First-principles data

MgIn2As2 (No. 194) / PET-OMat-S (machine-learned potential) / formation energy: -0.26 eV per atom
L21 TaCo2Al, substitutional W on the Al site (W(Al)), 1 in 8 / DFT (PBEsol) / substitution energy: 2.49 eV
Ir4Ga3Al (P4/mmm) / MS-PBEl / density of states within about 0.4 eV of the Fermi level: 0.304 states/eV per atom
MgIn2Ga2 (P4/mbm), (100) surface, 7.2 Å film / r2SCAN meta-GGA / mean distance to the nearest neighbour: 2.802 Å / distance between the film's outermost nuclei: 5.919 Å / shortest distance between two atoms: 2.673 Å
CeS2 (No. 129), substitutional P on the S site (P(S)) (8-fold site), 1 in 16 / HSE06 hybrid DFT (remark: doubtful: the cells may be in different spin or electronic states, so their differences needn't come from the stated change) / net spin moment of the cell: 6.994 μB
ZnCN2 (No. 166), (11-20)-oriented surface, 9.7 Å film / mBEEF / ionization energy: 5.91 eV
CrCo2Ge (Fm-3m), neutral Co vacancy, 32-atom cell, from the pure elements / MACE-MPA-0 (machine-learned potential) / formation energy: 0.32 eV
Ca2AgIn (No. 51) / DFT (PBEsol) / formation energy: -0.40 eV per atom
Nb6PtGa (No. 139), (100)-oriented surface, 11.9 Å film / PET-MAD-S 1.6 (machine-learned potential) / surface energy: 2.18 J/m²
Ba2TiNbO6 (No. 123), neutral interstitial Nb (Nb(i)), 30-atom cell / DFT (PBEsol) / density of states within about 0.4 eV of the Fermi level: 0.304 states/eV per atom
CuSe2Cl (No. 14) / r2SCAN+D3(BJ) / volume: 23.3 Å³ per atom
MgBe7C4 (P-43m) / RPA@r2SCAN / formation energy: -0.14 eV per atom
IrCoNiAl3 (Amm2), (010) surface, 4.1 Å film / r2SCAN meta-GGA / work function: 4.90 eV
VPt3S8 (No. 164), substitutional Bi on the Pt site (Bi(Pt)) (site 1 of 2), 1 in 9 / r2SCAN+D3(BJ) / substitution energy: 1.59 eV
MoVS3Se (No. 8) / HSEsol / computed band gap: 0.00 eV
diamond cubic Sn / BEEF-vdW / density of states within about 0.4 eV of the Fermi level: 0.114 states/eV per atom
RbSiH3 (P21/m), (110) surface, 14.0 Å film / DFT (PBEsol) / surface energy: 0.16 J/m²
In5Ga3Te8 (No. 139), neutral In-site vacancy (V(In)) (site 1 of 2), 32-atom cell / DFT (PBEsol) / density of states within about 0.4 eV of the Fermi level: 0.382 states/eV per atom
WCr (No. 74), (001)-oriented surface, 4.3 Å film / r2SCAN+rVV10 / density of states within about 0.2 eV of the Fermi level: 1.129 states/eV per atom
Ag2HgGeS2Te2 (No. 42), (110)-oriented surface, 6.0 Å film / HSE06 hybrid DFT / computed smallest direct gap: 2.135 eV
Ni3Ga7 (Im-3m), Pd substituting for Ni, 1 in 12 / r2SCAN+rVV10 / substitution energy: -0.29 eV
TiVGe (No. 129), substitutional Sn on the Ge site (Sn(Ge)), 1 in 8 / DFT-LDA / density of states within about 0.4 eV of the Fermi level: 0.649 states/eV per atom
Ag2Zn3Ga2 (No. 12), (100)-oriented surface, 13.0 Å film / r2SCAN meta-GGA / work function: 4.34 eV
ZrS2Br2, sheet / DFT (PBEsol) / electron affinity: 4.59 eV
ZrS, (100) film, about 9 Å thick, with Te for the outermost S / TM / density of states within about 0.2 eV of the Fermi level: 0.766 states/eV per atom
HfZrMnFe (No. 216) / DFT (PBEsol) / density of states within about 0.4 eV of the Fermi level: 0.985 states/eV per atom / spin polarisation near the Fermi level: -23.57 % / largest spin moment on one atom: 0.355 μB
SrCaMnSe3 (Cmcm), Cl substituting for Se (6-fold site), 1 in 18 / HISS (remark: not the ground state; doubtful: the step to a band edge, which was taken from another method's bands, may not hold here) / computed widest gap near the Fermi level: 2.575 eV
scheelite-type CaMoO4 (No. 88), substitutional Lu on the Ca site (Lu(Ca)), 25% Lu / HSE06 hybrid DFT (remark: doubtful: the cell isn't fully relaxed) / computed widest gap near the Fermi level: 3.215 eV / computed gap between filled and empty levels: 1.078 eV / net spin moment of the cell: 1 μB / largest spin moment on one atom: 0.516 μB; vs experiment: undoped CaMoO4 (tetragonal scheelite, I41/a): band gap = 3.79 eV (powder, UV-vis diffuse reflectance)
BaAu4In6 (No. 187), neutral H at an interstitial site (H(i)), 33-atom cell, from the pure elements / r2SCAN meta-GGA / formation energy: 0.56 eV
hcp Ag (No. 194), substitutional Al atom (Al(Ag)), 1 in 36 / DFT-LDA (remark: doubtful) / density of states within about 0.4 eV of the Fermi level: 0.251 states/eV per atom
Ta9Co2S6 (P-62m), Ni substituting for Co, 1 in 4 / r2SCAN+rVV10 / density of states within about 0.4 eV of the Fermi level: 0.481 states/eV per atom
FeCo2Pt5Ni2 (P4/mmm), Cu substituting for Co, 10% Cu / DFT (PBEsol) / density of states within about 0.4 eV of the Fermi level: 1.207 states/eV per atom / spin polarisation near the Fermi level: -40.48 % / net spin moment of the cell: 46.81 μB / largest spin moment on one atom: 2.893 μB